Simulation summary

InB3As4 in R3m, at 3 GPa
functional: PBE
lattice constant a: 3.315 Å
cell parameter along the c axis: 41.97 Å
density: 5.576 g/cm3
mean nearest-neighbour (NN) spacing: 2.142 Å
average first-shell bond length around the As site: 2.050 Å

dolomite-type CaB2SnO6
functional: PBE
cell volume per atom: 11.4 Å³ per atom
measured: volume = 10.96 Å³/atom (diffraction)

Heusler MnCo2Si in Fm-3m, at 2.5 GPa
functional: PBEsol
magnetization M: 1.25 μ_B/atom
measured: MnCo2Si (L2_1 Heusler, Fm-3m) at ambient pressure: saturation moment per atom = 1.25 μB

zinc-blende SiGe in F-43m, +2.4% biaxial strain in the (110) plane, other dimensions held
functional: LDA
energy relative to the unstrained structure: 15.21 meV per atom
mean in-plane stress (negative in compression): 4.689 GPa

Heusler LuCu2In in #225
functional: PET-OMAD-S (machine-learned potential)
formation enthalpy: -0.29 eV per atom

ordered Mg0.25Zn0.75O in #38
functional: PBEsol
remark: doubtful
static dielectric constant ε0: 8.3

Ag3MnF6 in #148
functional: PBE+U
magnetization M: 0.40 μ_B/atom

CsCl-type PdLi
functional: optB86b-vdW
electronic DOS in a window of about ±0.2 eV centered on the Fermi energy: 0.346 states/eV per atom
average vF: 7.483 10⁵ m/s

MgCdZn2S4 in #6
functional: PET-MAD-S 1.6+D3(BJ) (machine-learned potential)
cell volume per atom: 21.3 Å³ per atom

face-centered cubic Pt, (001) biaxial strain, ε∥ = -1.5%, ε⊥ = 0
functional: rev-vdW-DF2
electronic DOS in a window of about ±0.2 eV centered on the Fermi energy: 1.764 states/eV per atom
average vF: 4.323 10⁵ m/s
energy relative to the unstrained structure: 11.96 meV per atom
mean in-plane stress (negative in compression): -9.220 GPa

ScBi2FeO6 in R3, +2% biaxial strain in the (0001) plane
functional: PBEsol
remark: not the ground state; doubtful
effective mass of electrons: 3.69 mₑ

BN, two-dimensional (2D) nanosheet
functional: rSCAN
in-plane ⟨Y2D⟩: 292.9 N/m